wurtzite CdS (P63mc) by PBE0 (remark: without LO-TO splitting) → highest zone-center phonon 297 cm-1 [experiment: CdS (F-43m): highest zone-centre phonon = 246 cm⁻¹ (film, 4.1 nm, 100 K, in situ resonant Raman)]
GaV4S8 (F-43m) by HSE06+D3 → magnetic moment 0.54 μB/atom [experiment: saturation moment per atom = 0.062 μB]
chalcopyrite ZnGeP2 (I-42d, No. 122) by RPBE → theoretical least direct gap 1.09 eV [experiment: smallest direct gap = 2.37 eV (chalcopyrite, 300 K, A transition, pseudodirect material)]
CaTiSiO5 (C2/c) by PBE+D3, Reuss's bound, as under hydrostatic pressure → bulk modulus 123 GPa [experiment: bulk modulus = 131.4 GPa (titanite structure, A2/a, isothermal, high-pressure phase, fit to data above 3.6 GPa, K' fixed at 4, high-pressure X-ray diffraction)]
CsBi3Se5 (Pnma, No. 62) by r2SCAN+D4 → lattice constant a 22.744 Å, lattice constant b 4.161 Å, lattice constant c 12.444 Å [experiment: a = 22.74, b = 4.171, c = 12.472 Å (293 K, diffraction, on the paper's own axes)]
rock salt CrN (Fm-3m, No. 225), geometry: r2SCAN by G0W0@r2SCAN → theoretical least direct gap 1.14 eV
KYbSiS4 (P21) by B3LYP (remark: in its own antiferromagnetic order) → magnetic moment 0.00 μB/atom
EuCd2P2 (P-3m1, No. 164) by optB86b-vdW → magnetic moment 1.40 μB/atom [experiment: saturation moment per atom = 1.38 μB (trigonal CaAl2Si2-type, 1.8 K, magnetometry)]
LuSi (Cmcm, No. 63) by r2SCAN+D3 → lattice constant a 4.112 Å, lattice constant b 10.177 Å, lattice constant c 3.731 Å [experiment: a = 4.15, c = 3.75 Å (on the paper's own axes)]
cubic InAs (F-43m, No. 216), based on the r²SCAN-rVV10 crystal structure by CAM-B3LYP → theoretical least direct gap 2.41 eV [experiment: band gap = 0.35 eV (bulk)]
L12 ScAl3 (Pm-3m) by LDA → elastic constant C33 200 GPa, elastic constant C44 80.1 GPa, elastic constant C66 80.1 GPa
B20 FeSi, structure relaxed with r2SCAN+D4 by PBEsol+U (remark: on the structure from r²SCAN+D4, of the electrons alone, at long wavelengths) → refractive index 6.33, birefringence 0.000
A15 Mo3Si by LAK → lattice constant a 4.933 Å [experiment: a = 4.89 Å]
KInSe2 (C2/c, No. 15) by LDA → volume 29.8 Å³/atom [experiment: volume = 31.17 Å³/atom (diffraction)]
Nd4InSbS9 (P4_32_12, No. 96) by HSE06+D3 → lattice constant a 9.988 Å, lattice constant c 27.586 Å [experiment: a = 10.072, c = 27.829 Å (293 K, diffraction)]
YCd4O(BO3)3 (Cm, No. 8), geometry: r2SCAN by DD-r2SCANH with spin-orbit coupling → theoretical band gap 5.11 eV